At the PBEsol level, HfTa2Si9C12 (space group P31m, No. 157) shows a DOS near E_F (about ±0.4 eV) of 0.205 states/eV per atom.

At the PBE level, neutral Mg on the Mn site in Li2MgMn3O8 (space group R-3m, No. 166) (56 atoms per supercell) shows a total spin magnetic moment of the cell of 31 μ_B and a maximum spin magnetic moment on a single atom of 2.430 μ_B.

At the r2SCAN+rVV10 level, GeSb2Se4 (space group R3m, No. 160) shows a hole effective mass m_h* harmonically averaged over directions of 0.151 m0.

According to LDA, Hf2ZrSe4Te2 (space group P3m1, No. 156) has a DOS near E_F (about ±0.4 eV) of 0.206 states/eV per atom.

At the r²SCAN level, I substituting for Se (site 2 of 3) in a sheet of W2Mo2S5Se3 (11.1% I) (remark: doubtful) shows an E_vac − E_CBM of 3.72 eV.

At the vdW-DF-cx level, the (110) surface of BSb (space group F-43m) (3.7 Å film) shows an E_vac − E_CBM of 4.18 eV.

At the optB88-vdW level, Sb substituting for S (site 4 of 4) in NbW2MoS8 (space group P-6m2) (12.5% Sb) (remark: doubtful) shows a DOS near E_F (about ±0.4 eV) of 0.126 states/eV per atom.

According to PBEsol, a neutral N-site vacancy (site 3 of 3) in ordered Ta0.125Nb0.875N (space group Fmm2, No. 42) (32 atoms per supercell) (remark: doubtful) has a DOS near E_F (about ±0.4 eV) of 0.255 states/eV per atom.

According to PBEsol, low quartz (SiO2) has an atomic volume of 12.9 Å^3/atom. In the lab, SiO2 (P3121) shows a volume of 12.56 Å³/atom (diffraction).

At the GFN1-xTB (tight binding) level, ordered Sn0.375Si0.125Ge0.5 (space group P-43m, No. 215) shows a bulk modulus B of 69 GPa.

According to PBEsol, a Mn-on-Si substitution (next to 4 C) in Ge2SiC (space group P3m1, No. 156) (substitution level 1/8) has a unit-cell edge length a of 3.503 angstrom, a unit-cell parameter c of 12.03 angstrom, a mean distance between the dopant and its 4 nearest neighbours of 2.169 angstrom and a ΔV_atom/V_atom of -0.019 %.

At the PBE level, V12CdHgGe2 (space group Fm-3, No. 202) (remark: doubtful) shows a DOS near E_F (about ±0.4 eV) of 1.379 states/eV per atom.

At the PBE level, a neutral Zr-on-Ti antisite in ZrTi2N3 (space group P-3m1) (24-atom cell) shows a DOS near E_F (about ±0.4 eV) of 0.380 states/eV per atom.

At the LDA level, a P-on-O substitution (next to 2 Zr) in Ba2ZrSnO6 (space group P4/mmm, No. 123) (substitution level 1/24) shows a total spin magnetic moment of the cell of 1 μ_B and a maximum spin magnetic moment on a single atom of 0.493 μ_B.

At the HSE06 level, Ba2PtH6 (space group Cmce, No. 64) shows a calculated E_g of 2.58 eV.

According to LDA, a L12 Zr3Al(1 1 1) slab (10.1 Å thick layer) has a calculated E_g of 0.00 eV. In the lab, bulk Zr3Al (Pm-3m) shows a band gap of 0 eV (a metal, no gap).